Computed values

- Ag5PO4F2 [Amm2]: SOGGA E$_{form}$ -1.0 eV per atom
- IrRh<sub>8</sub>RuV<sub>2</sub> [C2/m]: optB88-vdW electronic DOS in a window of about ±0.4 eV centered on the Fermi energy 0.944 states/eV per atom
- MgNiC$_{2}$O$_{6}$ [R-3, rhombohedral]: MACE-MPA-0 (machine-learned potential) bulk modulus K 114 GPa
- Co$_{4}$AgFe [Pmm2, orthorhombic]: hybrid DFT (HSE06) (remark: doubtful: it includes the strain energy of another functional's geometry) E$_{form}$ 0.1 eV per atom
- NiAuCo3In [P-6m2]: PET-OMat-S (machine-learned potential) G$_{VRH}$ 29.08 GPa, E$_{Hill}$ 81.79 GPa, elastic constant C$_{11}$ 208.0 GPa, elastic constant C$_{12}$ 181.2 GPa, elastic constant C$_{13}$ 61.05 GPa, elastic constant C$_{33}$ 290.4 GPa
- KV2S2O [P4/mmm], -0.8% biaxial strain in the (001) plane: hybrid DFT (HSE06) electronic DOS in a window of about ±0.4 eV centered on the Fermi energy 0.140 states/eV per atom, highest spin magnetic moment among all atomic sites 1.804 μB, strain energy 1.878 meV/atom, avg. in-plane stress (+ = tension) -2.084 GPa
- ZrTe$_{3}$Se [Ama2, orthorhombic]: hybrid DFT (HSE06) elastic-constant Debye temperature T$_{D}$ 216.2 K
- NbMo7 [P4/mmm]: revTPSS electronic DOS in a window of about ±0.2 eV centered on the Fermi energy 0.539 states/eV per atom
- Sc$_{2}$SeTe$_{2}$ [R-3m, rhombohedral]: r2SCAN+rVV10 bulk modulus K 33 GPa
- Fe$_{2}$Ni$_{5}$Pd$_{5}$ [Pmm2, orthorhombic], ordered Pmm2 structure with 67% unlike-atom pairs: EAM (force field) lowest q = 0 optical phonon frequency ν$_{opt}$ (minus sign if imaginary) 77.13 1/cm
- Ta2Ir [I4/mmm], +2% uniaxial strain along [001], other dimensions held: DFT (PBEsol) electronic DOS in a window of about ±0.2 eV centered on the Fermi energy 0.915 states/eV per atom, Fermi velocity averaged over the Fermi surface 4.005 10⁵ m/s, strain energy 8.011 meV/atom, uniaxial normal stress (compression negative) 7.845 GPa
- RuPt2AgCu4 [R-3m]: DFT (PBEsol) V/N 13 Å3/atom
- FePt3 [I4/mmm], +1.5% biaxial strain in the (001) plane: DFT (PBEsol) lattice parameter a 3.914 angstrom, lattice parameter c 7.561 angstrom, ρ 18.38 g cm⁻³, ⟨d$_{NN}$⟩ 2.721 angstrom, minimum first-shell distance around Pt 2.721 angstrom, d$_{max}$ from Pt to its first coordination shell 2.768 angstrom [experimental value: unstrained FePt3 (isoferroplatinum, Pm-3m): density 18.41 g/cm³ (calculated from X-ray cell)]
- WMn2Zn [P4/mmm]: DFT (r2SCAN) (remark: doubtful) bulk modulus K 116 GPa
- Hf3SnSi [Cmmm]: PET-OMat-S (machine-learned potential) G$_{VRH}$ 72.59 GPa, E$_{Hill}$ 181.8 GPa, Poisson's ratio (Hill) 0.252, aggregate compressional wave velocity V$_{P}$ 4.423 km/s, v$_{t}$ (polycrystal) 2.546 km/s, elastic-constant Debye temperature T$_{D}$ 308.9 K
- Sn$_{4}$Co$_{2}$PdNi [Amm2, orthorhombic]: hybrid DFT (HSE06) calculated band gap E$_{g}$ 0.0 eV
- BaCrO4 [I41/a]: DFT (PBEsol) V/N 15 Å3/atom [experimental value: BaCrO4 (Pnma): volume 15.38 Å³/atom (diffraction)]
- BiSeBr [P6$_{3}$mc, hexagonal]: DFT-LDA bulk modulus K 27 GPa
- columbite TiO$_{2}$: vdW-DF-C09 E$_{form}$ -3.4 eV per atom [experimental value: TiO2 (phase not stated): formation enthalpy -944.7 kJ/mol (298 K)]
- YCo$_{2}$NiGa$_{4}$ [R-3m, rhombohedral]: hybrid DFT (HSE06) E$_{form}$ -0.3 eV per atom
- Li$_{3}$N [P6/mmm, hexagonal], biaxially strained by +2% in the (0001) plane, cell otherwise fixed: AM05 (remark: without LO-TO splitting) maximum zone-center phonon frequency (no LO-TO splitting) 674 1/cm
- RbLiHgTe2 [I-4m2]: DFT (PBEsol) (remark: without LO-TO splitting) maximum zone-center phonon frequency (no LO-TO splitting) 276 1/cm
- GeH$_{3}$Cl [Cmc2$_{1}$, orthorhombic]: HLE17 (remark: doubtful) hole conductivity effective mass (directional harmonic mean) 2.206 m0
- BSiAsN$_{4}$ [R3, rhombohedral]: N12 effective mass of electrons 1.02 m0
- W4Se5Te3 [Cm], +2.4% uniaxial strain along [010]: HSE06@PBE calculated lowest direct bandgap 1.443 eV
- C14H14N4O4 [P-1], at 2 GPa: HSE06+D3 d$_{max}$ from H to its first coordination shell 1.092 angstrom, change in cell volume -10.31 %
- triclinic ordered MgSe$_{0.25}$S$_{0.25}$Te$_{0.5}$ [P1, #1]: PET-MAD-S 1.6 (machine-learned potential) E$_{form}$ -1.3 eV per atom
- V$_{2}$CO [P6$_{3}$/mmc, hexagonal]: DFT (PBEsol) electronic DOS in a window of about ±0.2 eV centered on the Fermi energy 0.614 states/eV per atom
- Li2TeF6 [P312]: SevenNet-0 (machine-learned potential) energy relative to the P-31m ordering with 67% unlike pairs 47.06 meV/atom
- Li$_{4}$SiGeS$_{6}$ [Cm, monoclinic], (001) biaxial strain, ε = +1.5%: hybrid DFT (HSE06) lattice parameter a 6.835 angstrom, length of lattice vector b 11.62 angstrom, lattice parameter c 6.694 angstrom, ρ 2.214 g cm⁻³, ⟨d$_{NN}$⟩ 2.221 angstrom, minimum first-shell distance around S 2.073 angstrom
- MgCdZnHgS$_{4}$ [Pmm2, orthorhombic], in the unit cell of MgCdZnHgSe$_{4}$: PET-OMAD-S (machine-learned potential) G$_{VRH}$ 20.68 GPa, E$_{Hill}$ 51.02 GPa, Poisson's ratio (Hill) 0.234, aggregate compressional wave velocity V$_{P}$ 3.767 km/s, v$_{t}$ (polycrystal) 2.220 km/s, elastic-constant Debye temperature T$_{D}$ 246.4 K
- Ir$_{6}$CdAl$_{5}$ [Cmmm, orthorhombic]: DFT (r2SCAN) ρ 13.87 g cm⁻³, ⟨d$_{NN}$⟩ 2.580 angstrom, lattice parameter a 4.280 angstrom, length of lattice vector b 12.86 angstrom, lattice parameter c 6.092 angstrom, average Cd-site bond length (8 nearest neighbors) 2.692 angstrom